When cubic F2Sr is calculated with PBE+D3(BJ), the average volume per atom is 16.2 Å³/atom. In experiments on it, the volume is 15.54 Å³/atom (diffraction). We ran r2SCAN on BaCa3O (space group Pm-3m, No. 221) and found that its average volume per atom is 30.7 Å³/atom. When Ba2BiO6Ta (space group C2/m, No. 12) (-0.5% biaxial strain in the (001) plane) is calculated with PBEsol, the average volume per atom is 15.5 Å³/atom. We ran PBE+U on B2Ba3O12V3 (space group P-62m, No. 189) and found that its average volume per atom is 12.9 Å³/atom. We ran PBEsol on CsNaSe (space group P4/nmm, No. 129) and found that its average volume per atom is 36.7 Å³/atom. In experiments on CsNaSe (P4/nmm), the volume is 33.56 Å³/atom (diffraction). When SiO2 (space group P6222) (+0.8% biaxial strain in the (10-10) plane) is calculated with non-SCC DFTB (tight binding), the average volume per atom is 13.1 Å³/atom. As measured, unstrained SiO2 (P6222) has a volume of 13.23 Å³/atom (diffraction). When BrCsGeI2 (space group P4/mmm, No. 123) is calculated with PET-MAD-S 1.6 (machine-learned potential), the average volume per atom is 39.2 Å³/atom. When MnPtAgPb (space group P-43m) is calculated with SevenNet-0 (machine-learned potential), the average volume per atom is 19.0 Å³/atom. When LuS (space group P63/mmc, No. 194) is calculated with r2SCAN+D3(BJ), the average volume per atom is 19.4 Å³/atom. When LuS (Fm-3m) is measured, the volume is 19.12 Å³/atom (diffraction). We ran PBEsol on TiTaSiGe (space group Pmmm) and found that its average volume per atom is 15.5 Å³/atom. We ran PET-OMAD-S (machine-learned potential) on AgCuSn (space group I4/mmm, No. 139) and found that its average volume per atom is 17.7 Å³/atom. We ran LDA on CrN2Ru2Ti (space group P4mm, No. 99) and found that its average volume per atom is 10.6 Å³/atom. When C5CrHf2Ti2 (space group R-3m, No. 166) (-1% biaxial strain in the (0001) plane) is calculated with PET-OMat-S (machine-learned potential), the average volume per atom is 10.7 Å³/atom. When B3N4Sb (space group Pmm2, No. 25) is calculated with GFN1-xTB (tight binding), the average volume per atom is 13.4 Å³/atom. When Ga3AlP4 (space group P3m1) is calculated with PET-MAD-S 1.6 (machine-learned potential), the average volume per atom is 20.3 Å³/atom. We ran GFN1-xTB (tight binding) on Pt (space group Fm-3m) and found that its average volume per atom is 17.3 Å³/atom. Measurements on it find a volume of 15.09 Å³/atom (diffraction). When Pd2Ge (space group P63/mmc) (at 6 GPa) is calculated with revPBE, the average volume per atom is 15.2 Å³/atom. When LiO8 (space group C2/m, No. 12) (+2% biaxial strain in the (001) plane) is calculated with rev-vdW-DF2, the average volume per atom is 10.7 Å³/atom. When CdCl2-type Br2Cd (space group R-3m, No. 166) is calculated with optB88-vdW, the average volume per atom is 29.4 Å³/atom. When AgAuCuSn (space group P3m1, No. 156) (-2% biaxial strain in the (0001) plane) is calculated with r2SCAN, the average volume per atom is 19.3 Å³/atom. When O4SnZn3 (space group C2/m, No. 12) is calculated with r2SCAN, the average volume per atom is 11.9 Å³/atom. When Ge2NbO6Zr (space group P4/mmm, No. 123) is calculated with LDA, the average volume per atom is 12.9 Å³/atom. When GaInSeTe (space group Fmmm, No. 69) is calculated with PET-OMat-S (machine-learned potential), the average volume per atom is 29.4 Å³/atom. We ran GFN1-xTB (tight binding) on Pb2Se4Si (space group P21/c, No. 14) (+2% uniaxial strain along [001]) and found that its average volume per atom is 25.4 Å³/atom. Experimentally, unstrained Pb2Se4Si (P21/c) has a volume of 27.97 Å³/atom (diffraction).